Formula, Symmetry, Functional, Average volume per atom [Å³ per atom], measured
SnGe4STe4, "R3m, no. 160", DFT (PBE), 27.7, -
Cu2ZrHfSi4, "P4mm, no. 99", DFT (PBE), 15.4, -
Mo2WTa2, "Fmmm, no. 69", DFT (PBEsol), 16.3, -
PbSiGe2, "Cm, no. 8", DFT (PBE), 27.0, -
Mg2SiGeO6, Cm, rigid-ion Morse (force field), 9.9, -
SnTiSrBaO6, "I-4, no. 82", revPBE, 13.8, -
hcp Au, P63/mmc, EAM (force field), 16.8, volume = 17.77 Å³/atom (diffraction)
Ti3ZrS5O3, "Amm2, no. 38", DFT (PBE), 18.0, -
Ga2PAs, Pmn21, DFT (PBEsol), 21.3, -
GdPd3, Pm-3m, DFT (PBEsol), 16.9, volume = 16.98 Å³/atom (diffraction)
InLaO3, "R-3c, no. 167", SevenNet-0 (machine-learned potential), 14.5, "InLaO3 (Pnma): volume = 13.97 Å³/atom (295 K, diffraction)"
PbCdSnTeSe2, Cm, DFT (PBEsol), 27.3, -
Ca4Cd4AsP3Cl4, "P-6m2, no. 187", PET-OMat-S+D3(BJ) (machine-learned potential), 27.0, -
BiSbS3, "C2/m, no. 12", MACE-MPA-0+D3(BJ) (machine-learned potential), 24.4, -
Cs2SnI6, Fm-3m, MACE-MPA-0 (machine-learned potential), 48.2, "volume = 43.67 Å³/atom (293 K, diffraction)"
AlGa3InAs5, "Imm2, no. 44", DFT (PBE), 25.1, -
Ga8Te4SeS3, "P3m1, no. 156", PET-OMat-S+D3(BJ) (machine-learned potential), 26.0, -
HfGeSnSiO8, "I-4m2, no. 119", MACE-MPA-0+D3(BJ) (machine-learned potential), 11.4, -
hcp Rh, "P6_3/mmc, no. 194", DFT (LDA), 13.3, Rh (Fm-3m): volume = 13.75 Å³/atom (diffraction)
TiHf3Ca2Ba2O12, "P-4, no. 81", DFT (LDA), 12.8, -
TiZrBa2O6, "Fm-3m, no. 225", DFT (r2SCAN), 13.7, -
GeSc2Se2Te2, "Imm2, no. 44", DFT (PBEsol), 25.3, -
ZrO2, "Pnma, no. 62", SevenNet-0 (machine-learned potential), 12.5, ZrO2 (P21/c): volume = 11.74 Å³/atom (diffraction)
LaOI, "P4/nmm, no. 129", PBE+D3(BJ), 25.7, volume = 26.12 Å³/atom (diffraction)